compound & symmetry & system & theory & remark & highest Γ-point phonon frequency [cm-1] & lab value \\
\hline
Pt2VSi3 & Pmc21 & - & PET-OMAD-S (machine-learned potential) & without LO-TO splitting & 420 & - \\
AgLaOS & P3m1 & -1.6% biaxial strain in the (0001) plane & PET-OMat-S (machine-learned potential) & without LO-TO splitting & 285 & - \\
ZrGeO4 & P-4m2 & - & DFT (LDA) & without LO-TO splitting & 721 & ZrGeO4 (I41/a): highest zone-centre phonon = 802 cm⁻¹ (powder, Raman spectroscopy) \\
wolframite-type ScTaO4 & P2/c & - & DFT-PBEsol & without LO-TO splitting & 816 & - \\
WMoSe4 & P-6m2 & +3% biaxial strain in the (0001) plane, other dimensions held & PBE+D3(BJ) & without LO-TO splitting & 340 & - \\
SiC & P63/mmc & - & non-SCC DFTB (tight binding) & without LO-TO splitting & 1074 & SiC (3C (zinc blende), F-43m): highest zone-centre phonon = 797.5 cm⁻¹ (292 K, FTIR reflectance) \\
RuGe & Pm-3m & - & DFT-r2SCAN & without LO-TO splitting & 163 & - \\
rutile SnO2 & P42/mnm & -3% uniaxial strain along [001] & DFT (LDA) & without LO-TO splitting & 754 & unstrained SnO2 (rutile, P42/mnm): highest zone-centre phonon = 776 cm⁻¹ (single crystal, B2g, Raman) \\
Sn2Si & P3m1 & - & DFT (LDA) & without LO-TO splitting & 332 & - \\
Pb2AuZr & P4/nmm & - & EAM (force field) & doubtful: it relaxed to a cell whose proportions differ from the given one's by over 8%; without LO-TO splitting & 130 & - \\
GeSe & - & sheet & DFT (LDA) & without LO-TO splitting & 237 & - \\
As2Te3 & - & sheet, +1.5% uniaxial strain along a shortest lattice vector & DFT-r2SCAN & without LO-TO splitting & 210 & - \\